Calculated properties

CsCl-type ruthenium aluminide, -0.5% biaxial strain in the (111) plane
functional: GGA-PBEsol
lattice constant a: 2.970 angstrom
crystal density: 8.118 g/cm3
mean nearest-neighbour (NN) spacing: 2.567 angstrom
shortest Ru–neighbor distance in the first coordination shell: 2.567 angstrom
longest center-to-vertex distance in the Ru coordination polyhedron: 2.586 angstrom
out-of-plane strain ε⊥ for the (111) orientation: 0.333 %
measured: unstrained RuAl (Pm-3m): a = 2.992 Å (quoted from Fleischer et al.); unstrained RuAl (CsCl type (B2), Pm-3m): density 7.87 g/cm³ (theoretical density)

Ag3Cu3Sn2 (space group Pm), +1.6% biaxial strain in the (001) plane
functional: GGA-PBEsol
density of states within about 0.2 eV of the Fermi energy: 0.251 states/eV per atom
E(ε) − E(0): 1.512 meV/atom
average in-plane stress (tensile positive): 0.768 GPa

Pt6GaSb (space group P4/mmm)
functional: PET-OMAD-S (machine-learned potential)
elastic stiffness coefficient c44: 57.34 GPa
isotropic Poisson ratio (VRH): 0.379
vL (polycrystal): 3.911 km s⁻¹
transverse sound velocity vt of the polycrystalline aggregate: 1.728 km s⁻¹
Debye temperature from elastic wave velocities: 232.8 K

BiVTe4 (space group P-6m2)
functional: PBE+D3(BJ)
crystal density: 7.894 g/cm3
mean nearest-neighbour (NN) spacing: 2.923 angstrom
lattice constant a: 3.626 angstrom
lattice parameter c: 14.23 angstrom
average distance from the V site to its 6 nearest neighbors: 2.702 angstrom

PbTiBr6 (space group P312)
functional: rev-vdW-DF2
VRH shear modulus G: 4.38 GPa
aggregate Young's modulus Y (VRH): 11.65 GPa
elastic stiffness coefficient c11: 23.11 GPa
elastic stiffness coefficient c12: 12.64 GPa
elastic stiffness coefficient c13: 2.79 GPa

W6GaAl (space group Pm-3)
functional: r²SCAN
density of states within about 0.2 eV of the Fermi energy: 0.377 states/eV per atom

K2WF4Cl2 (space group P4/mmm)
functional: LDA
theoretical E_gap: 0.00 eV

ordered Ga0.5Al0.5As0.25Sb0.75 (space group R3m), -2.25% uniaxial strain along [0001]
functional: r²SCAN
wavenumber of the lowest-lying optical phonon at the Brillouin zone centre (negative if imaginary): 39.50 cm⁻¹

Cu2FeO3 (space group Pc)
functional: r²SCAN
max. atomic spin moment ms: 4.010 μ_B

Pb2FeTaO6 (space group Pmm2), +1% biaxial strain in the (010) plane
functional: GGA-PBE
remark: not the ground state
magnetic moment: 0.45 μ_B/atom

BiCoS3 (space group P4mm), +2% uniaxial strain along [001], other dimensions held
functional: r²SCAN
density of states within about 0.2 eV of the Fermi energy: 0.741 states/eV per atom

B2NP (space group Amm2)
functional: GFN1-xTB (tight binding)
atomic volume: 12.2 A^3/atom

Cs3Cr2F9 (space group P63/mmc)
functional: r²SCAN
magnetic moment: 0.00 μ_B/atom

delta′-dititanium nitride (space group I41/amd), -2% biaxial strain in the (100) plane
functional: GGA-PBEsol
lattice parameter c: 8.599 angstrom
crystal density: 5.064 g/cm3
mean nearest-neighbour (NN) spacing: 2.012 angstrom
shortest Ti–neighbor distance in the first coordination shell: 2.011 angstrom
longest center-to-vertex distance in the Ti coordination polyhedron: 2.083 angstrom
out-of-plane strain ε⊥ for the (100) orientation: 1.208 %
measured: unstrained Ti2N (I41/amd): a = 4.149, c = 8.786 Å (powder neutron diffraction); unstrained Ti2N (P42/mnm): density 4.91 g/cm³ (X-ray density)

SrVGeO5 (space group C2/c)
functional: PBE+U
atomic volume: 13.0 A^3/atom

ordered Rb0.5Li0.5TaO3 (space group R32)
functional: GGA-PBE
atomic volume: 12.7 A^3/atom